First-principles data

Within LDA, Ti4SnS10 in C2/m (biaxially strained by +3.6% in the (001) plane, cell otherwise fixed) is found to have a computed min. direct gap of 0.322 eV. Zr4Pt4SnGeSi2 in Pm (-1.2% [001] uniaxial strain) was studied in evGW@r2SCAN, where its computed min. direct gap equals 1.537 eV. Within r2SCAN+rVV10, Ta4Os2NiPdSn4 in I-4 is found to have a computed min. direct gap of 0.968 eV. Within PBEsol, LiCu2AgZrSe4 in P-42m ([001]–[100] shear strain: +1.5%) is found to have a computed min. direct gap of 1.436 eV. Within HSE06, alpha-niobium(IV) oxide is found to have a computed min. direct gap of 1.603 eV. InGa3P2Sb2 in Cmm2 (+3% uniaxial strain along [100], other dimensions held) was studied in B3PW91, where its computed min. direct gap equals 0.786 eV. Within M06-2X, Ag3AsS4 in Pmn21 (+2% biaxial strain in the (100) plane) is found to have a computed min. direct gap of 4.389 eV. Within LDA, KTaN2 in Fd-3m is found to have a computed min. direct gap of 1.322 eV. As measured, KTaN2 (Pbca) has a band gap of 2.5 eV (powder, diffuse reflectance).